Simulation summary

## Al₂PtIr (P4/mmm, No. 123)
PET-OMat-S (machine-learned potential) results
C44: 85.25 GPa
ν_VRH: 0.334
longitudinal acoustic velocity (polycrystalline average): 4.831 km s⁻¹
transverse wave speed cT in a polycrystalline solid: 2.413 km s⁻¹
Debye characteristic temperature from elastic data: 332.3 K

## delafossite CuRhO2 (R-3m), -0.8% biaxial strain in the (0001) plane
r2SCAN meta-GGA results
a-axis length: 3.065 angstrom
c lattice constant: 17.17 angstrom
calculated density: 7.079 g/cm³
mean nearest-neighbour distance: 1.888 angstrom
min. Rh–1NN distance: 2.046 angstrom
largest Rh–ligand distance in the first coordination shell: 2.046 angstrom
observed: unstrained CuRhO2 (R-3m): a = 3.08, c = 17.09 Å

## O3-RhNaO₂
DFT (PBEsol) results
remark: without LO-TO splitting
highest optical phonon frequency at Γ: 514 1/cm

## AlB₂N₃ (Cmc2₁, No. 36)
PET-OMAD-S (machine-learned potential) results
atomic volume: 7.2 Å³/atom

## W₂PbSrO₈ (I4̄, No. 82)
DFT-LDA results
formation energy from the elements: -2.60 eV per atom

## Ir, uniaxially strained by +3.6% along [001]
DFT (PBEsol) results
DOS within ~0.2 eV of EF: 0.934 states/eV per atom
average vF: 7.792 10⁵ m/s
Drude plasma energy ħω_p averaged over directions: 10.53 eV
intraband plasma frequency ωp (E ∥ ab): 10.44 eV
c-axis Drude plasma frequency: 10.70 eV
orientation-averaged ρλ product: 3.721 10⁻¹⁶ Ω m²
observed: Ir (Fm-3m): product of resistivity and mean free path 3.8 10⁻¹⁶ Ω m² (film, 295 K, by Fuchs' model, Fuchs-Sondheimer fit of resistivity against thickness)

## HfSiC₂ (R3m, No. 160)
HSE06@PBE results
calculated bandgap energy: 2.06 eV

## scheelite-type BaWO4 (I41/a)
DFT (PBE) results
atomic volume: 17.2 Å³/atom

## wurtzite CdS (P6₃mc, No. 186)
DFT-LDA results
electron effective mass m*: 0.11 m0
observed: electron mass 0.2 m_e (0 K)

## 2H-Si, biaxially strained by +3% in the (101̄0) plane, cell otherwise fixed
DFT (PBEsol) results
elastic strain energy: 24.81 meV/atom
mean biaxial stress (tension positive): 6.215 GPa

## GeC (R3̄m, No. 166), uniaxially strained by -1.2% along [0001]
DFT (PBEsol) results
a-axis length: 3.223 angstrom
c lattice constant: 16.17 angstrom
calculated density: 5.798 g/cm³
mean nearest-neighbour distance: 1.773 angstrom
min. Ge–1NN distance: 1.992 angstrom
largest Ge–ligand distance in the first coordination shell: 1.992 angstrom

## InNb₂C MAX phase
DFT (PBEsol) results
formation energy from the elements: -0.52 eV per atom